First-principles data

rock-salt BaS in Fm-3m by GLLB-SC -> m_h* (harmonic average over directions) 0.660 m0
MoN2Ti in P-6m2 by GGA-PBE -> electronic density of states near the Fermi level (within about 0.2 eV) 0.342 states/eV per atom, average band velocity magnitude at E_F 2.038 10⁵ m/s
wurtzite BN, (10-10) biaxial strain, ε = -2.4% by GGA-PBE -> ΔE vs. the undeformed cell 24.12 meV atom⁻¹, average in-plane normal stress (+ tensile, − compressive) -26.88 GPa
AlCu in R-3m by GGA-PBEsol -> atomic volume 13 Å³/atom [measured: AlCu (C2/m): volume 14.03 Å³/atom (diffraction)]
AlAs, (001) biaxial strain, ε = -1.5% by GW (G0W0@PBE) -> theoretical minimum direct energy gap 3.063 eV [measured: unstrained AlAs (zincblende, F-43m): smallest direct gap 2.95 eV (300 K)]
rocksalt CZr in Fm-3m, at 8 GPa by PW91 -> theoretical energy band gap 0.0 eV
hexagonal GaInO3, at 6 GPa by GW (G0W0@PBE) -> theoretical minimum direct energy gap 3.474 eV [measured: GaInO3 (β-Ga2O3 type, C2/m) at ambient pressure: band gap 3.3 eV (approximate)]
Ag2CdZr in Fm-3m by GGA-PBEsol -> elastic constant C44 74.71 GPa, Poisson's ratio (Voigt–Reuss–Hill average) 0.360
rocksalt MgSe in Fm-3m, uniaxial [110] strain of -1.5% by GGA-PBEsol -> theoretical energy band gap 1.7 eV [measured: unstrained MgSe (zinc blende, F-43m): band gap 4.05 eV (300 K)]
KTaO3 in Pm-3m by GGA-PBEsol -> a-axis length 3.990 Å, ρ 7.006 g/cm³, mean NN distance 2.160 Å, shortest O–neighbor distance in the first coordination shell 1.995 Å, maximum first-shell O–neighbour separation r_max 1.995 Å [measured: a = 3.988 Å (298 K, diffraction), density 7.022 g/cm³ (cubic perovskite, calculated from crystal structure)]
CdTl2Te4 in I-4 by GGA-PBEsol -> elastic constant C44 17.34 GPa, Poisson's ratio (Voigt–Reuss–Hill average) 0.280, isotropic aggregate V_P 2.425 km s⁻¹, isotropic aggregate V_S 1.341 km s⁻¹, θ_D from the mean sound velocity 136.0 K
Cu3Au-type Pt3Sn by LDA -> electronic density of states near the Fermi level (within about 0.2 eV) 0.291 states/eV per atom, average band velocity magnitude at E_F 3.175 10⁵ m/s, Drude plasma energy ħω_p averaged over directions 2.406 eV, orientationally averaged ρλ figure of merit 30.00 10⁻¹⁶ Ω m²
GaN2Sc in R-3m by LDA -> theoretical energy band gap 1.3 eV
CdS in P63/mmc by GGA-PBE -> atomic volume 21 Å³/atom [measured: CdS (F-43m): volume 24.81 Å³/atom (diffraction)]
delta′-NNb by r²SCAN -> electronic density of states near the Fermi level (within about 0.2 eV) 0.174 states/eV per atom, average band velocity magnitude at E_F 4.596 10⁵ m/s
NaS2Ti in R-3m by GGA-PBE -> electronic density of states near the Fermi level (within about 0.2 eV) 0.663 states/eV per atom, average band velocity magnitude at E_F 2.933 10⁵ m/s
InAuPtSn in P3m1 by PET-MAD-S 1.6 (machine-learned potential) -> isotropic shear modulus μ (Hill approximation) 27.20 GPa, Young's modulus (Voigt–Reuss–Hill average) 74.09 GPa, elastic constant C11 112.3 GPa, elastic constant C12 81.91 GPa, elastic constant C13 57.61 GPa, elastic constant C33 195.7 GPa
pyrite-type RhSe2 by GGA-PBEsol -> electronic density of states near the Fermi level (within about 0.4 eV) 0.662 states/eV per atom, isotropic shear modulus μ (Hill approximation) 60.03 GPa, Young's modulus (Voigt–Reuss–Hill average) 157.1 GPa, elastic constant C11 242.1 GPa, elastic constant C12 83.88 GPa, elastic constant C44 49.84 GPa
NbRuRhAl in P4mm by r²SCAN -> a-axis length 3.006 Å, lattice parameter c 6.436 Å, ρ 9.245 g/cm³, mean NN distance 2.615 Å
AuInLi2 in F-43m by LDA -> electronic density of states near the Fermi level (within about 0.2 eV) 0.295 states/eV per atom, average band velocity magnitude at E_F 10.84 10⁵ m/s, isotropic shear modulus μ (Hill approximation) 24.01 GPa, Young's modulus (Voigt–Reuss–Hill average) 64.76 GPa, elastic constant C11 82.19 GPa, elastic constant C12 65.79 GPa
CuLi2Sb in P63/mmc by GGA-PBEsol -> formation enthalpy -0.4 eV/atom
beta-BLuO3 by GGA-PBEsol -> atomic volume 11 Å³/atom [measured: volume 11.31 Å³/atom (diffraction)]
MoSiTi in P3m1 by GGA-PBEsol -> atomic volume 16 Å³/atom
RuRhAl2 in P4/mmm by MACE-MPA-0 (machine-learned potential) -> elastic constant C44 127.7 GPa, Poisson's ratio (Voigt–Reuss–Hill average) 0.230, isotropic aggregate V_P 6.953 km s⁻¹, isotropic aggregate V_S 4.116 km s⁻¹, θ_D from the mean sound velocity 569.6 K